{"compound": "H6SeSBr2", "space_group": "R3m", "system": "+1% biaxial strain in the (0001) plane", "method": "rev-vdW-DF2", "mean atomic volume [A^3/atom]": 15.8}
{"compound": "Ga4Au3ZnMg2Sr2", "space_group": "Cm", "method": "DFT (r2SCAN)", "mean atomic volume [A^3/atom]": 21.2}
{"compound": "MgS", "space_group": "P63mc", "system": "started as P63mc", "method": "DFT (PBEsol)", "mean atomic volume [A^3/atom]": 22.5, "observed": "MgS (Fm-3m): volume 17.61 Å³/atom (diffraction)"}
{"compound": "VBaF6", "space_group": "R-3m", "method": "GAM", "mean atomic volume [A^3/atom]": 14.7}
{"compound": "BiLu2O2", "space_group": "I4/mmm", "method": "SevenNet-0 (machine-learned potential)", "mean atomic volume [A^3/atom]": 19.6}
{"compound": "W2SrO6", "space_group": "C2/m", "method": "PET-MAD-S 1.6 (machine-learned potential)", "mean atomic volume [A^3/atom]": 14.0}
{"compound": "Cd4MgO5", "space_group": "I4/m", "system": "uniaxial strain ε = +1% along [100]", "method": "DFT (PBEsol)", "mean atomic volume [A^3/atom]": 12.4}
{"compound": "chalcopyrite CuBSe2", "space_group": "I-42d", "system": "at 3 GPa", "method": "PET-OMAD-S (machine-learned potential)", "mean atomic volume [A^3/atom]": 16.1}
{"compound": "In5PAs4", "space_group": "Imm2", "system": "+0.75% biaxial strain in the (100) plane", "method": "vdW-DF-cx", "mean atomic volume [A^3/atom]": 28.6}
{"compound": "K3SiTe3", "space_group": "C2/m", "method": "hybrid DFT (HSE06)", "mean atomic volume [A^3/atom]": 38.2, "observed": "volume 37.13 Å³/atom (diffraction)"}
{"compound": "InAl2Fe9", "space_group": "P-3m1", "method": "DFT (r2SCAN)", "mean atomic volume [A^3/atom]": 12.7}
{"compound": "CH3F2NOS", "space_group": "P-1", "system": "-1% biaxial strain in the (100) plane", "method": "HSE06+D3", "mean atomic volume [A^3/atom]": 11.3}
{"compound": "Hg3Bi2S2Cl8", "space_group": "C2/m", "system": "+1.6% biaxial strain in the (100) plane", "method": "r2SCAN+D3(BJ)", "mean atomic volume [A^3/atom]": 27.1, "observed": "unstrained Hg3Bi2S2Cl8 (C2/m): volume 26.40 Å³/atom (293 K, diffraction)"}
{"compound": "AgPt4Sr2Sb3", "space_group": "P-4m2", "system": "uniaxial strain ε = -4.5% along [001]", "method": "OFR2", "mean atomic volume [A^3/atom]": 22.3}
{"compound": "C42F28", "space_group": "P-1", "method": "rVV10", "mean atomic volume [A^3/atom]": 12.1}
{"compound": "Ti3Co2PdSi3", "space_group": "Amm2", "method": "DFT (PBEsol)", "mean atomic volume [A^3/atom]": 13.2}
{"compound": "InTi2N", "space_group": "R3m", "method": "DFT (r2SCAN)", "mean atomic volume [A^3/atom]": 14.4}
{"compound": "L12 PdCu3", "space_group": "Pm-3m", "method": "hybrid DFT (HSE06)", "mean atomic volume [A^3/atom]": 12.8, "observed": "volume 12.56 Å³/atom (diffraction)"}
{"compound": "C7H9NO2S", "space_group": "P1", "method": "rVV10", "remark": "doubtful: the cell isn't fully relaxed", "mean atomic volume [A^3/atom]": 9.5, "observed": "volume 10.14 Å³/atom (295 K, diffraction)"}
{"compound": "SnHgSr2", "space_group": "P4/mmm", "system": "P4/mmm-ordered, unlike-pair fraction 33%", "method": "DFT (r2SCAN)", "mean atomic volume [A^3/atom]": 32.1}
{"compound": "Co6Ta7", "space_group": "R-3m", "system": "(0001) in-plane biaxial strain of +0.5%", "method": "EAM (force field)", "mean atomic volume [A^3/atom]": 14.7}
{"compound": "AlPdZrLi", "space_group": "P4_2/mmc", "method": "PET-OMat-S (machine-learned potential)", "mean atomic volume [A^3/atom]": 16.4}
{"compound": "TiW2S5Te", "space_group": "Cm", "method": "PET-MAD-S 1.6+D3(BJ) (machine-learned potential)", "mean atomic volume [A^3/atom]": 19.8}
{"compound": "ε-bismuth oxide", "system": "(001) in-plane biaxial strain of -3.6%", "method": "DFT (PBEsol)", "mean atomic volume [A^3/atom]": 16.5, "observed": "unstrained Bi2O3 (Pccn): volume 17.62 Å³/atom (293 K, diffraction)"}
{"compound": "C26H16", "space_group": "P-1", "system": "under 1.5 GPa", "method": "DFT-LDA", "mean atomic volume [A^3/atom]": 7.7, "observed": "C26H16 (P-1) at ambient pressure: volume 9.36 Å³/atom (123 K, diffraction)"}
{"compound": "In5Cu", "space_group": "P4/mmm", "system": "(100) in-plane biaxial strain of -1.5%", "method": "PET-MAD-S 1.6 (machine-learned potential)", "mean atomic volume [A^3/atom]": 22.7}
{"compound": "Ga3In3P2Sb4", "space_group": "Cm", "system": "+1.5% biaxial strain in the (001) plane", "method": "PET-OMat-S (machine-learned potential)", "mean atomic volume [A^3/atom]": 30.4}
{"compound": "AlAgRhTi", "space_group": "I-4m2", "method": "PET-OMat-S (machine-learned potential)", "mean atomic volume [A^3/atom]": 15.6}
{"compound": "Zn4CdS3Te2", "space_group": "Imm2", "method": "optB88-vdW", "mean atomic volume [A^3/atom]": 25.2}
{"compound": "Ta2AuNiCu2In2", "space_group": "P-4m2", "method": "r2SCAN+rVV10", "mean atomic volume [A^3/atom]": 15.7}
{"compound": "ZrNb", "space_group": "Pmm2", "method": "DFT (PBEsol)", "mean atomic volume [A^3/atom]": 19.6}
{"compound": "Ni4Zr3Ge2Si2", "space_group": "Immm", "system": "(010) in-plane biaxial strain of +1%", "method": "PET-OMat-S (machine-learned potential)", "mean atomic volume [A^3/atom]": 14.9}